| Crystal | Symmetry | Case | observed | Theory | Theoretical band gap [eV] |
|---|---|---|---|---|---|
| GaSb(110) slab | - | 8.6 Å thick film | bulk GaSb (cubic, F-43m): band gap 0.7 eV (300 K) | HSE06@PBE | 1.06 |
| MoTeSe | - | 2D form | - | DFT-r2SCAN | 1.25 |
| SrCa2F6 | I4/mmm | - | - | PBE+D3(BJ) | 7.13 |
| CdZn3Se4 | P-43m | - | CdZn3Se4 (alloy, F-43m): band gap 2.46 eV (film, 15 K, photoluminescence) | r²SCAN+D3(BJ) | 1.44 |
| MgCd2S3(010) slab | Imm2 | 18.4 Å thick film | - | DFT-PBEsol | 1.88 |
| cristobalite-type BAsO4(100) slab | - | 4.5 Å thick film | - | DFT-PBEsol | 2.74 |
| baddeleyite-type TaNO | - | - | band gap 2.4 eV (powder, diffuse reflectance) | HSE06@PBE | 3.30 |
| Ta2NbW3 | Pm | - | - | DFT-PBEsol | 0.00 |
| hexagonal GeO2(0001) slab | - | 5.7 Å thick film | bulk GeO2 (hexagonal, quartz type, P3121): band gap 6.6 eV | DFT-HSE06 | 3.52 |
| Zr | - | (111)-oriented slab, slab thickness of about 10 Å | - | WC | 0.00 |
| Mg4ZnO5 | I4/m | (110) surface, 14.2 Å film | - | DFT-PBEsol | 2.48 |
| BN(110) slab | F-43m | 16.7 Å thick film | bulk BN (cubic, F-43m): band gap 6.4 eV | DFT-PBE | 2.53 |
| Ga2AsP(010) slab | Cm | 17.6 Å thick film | bulk Ga2AsP (alloy, F-43m): band gap 2.0 eV (300 K) | DFT-PBE | 1.18 |
| MoSSe | Cm | - | MoSSe (P3m1): optical gap 1.78 eV (film, 1 layer, 0 K, photoluminescence of the neutral exciton) | HSE06@PBE | 1.31 |
| InGaSe2 | Cm | 2D form, 2-layer | - | HSE06@PBE | 1.85 |
| beta-HfNBr | R-3m | sheet, 1 layer | - | DFT (LDA) | 1.91 |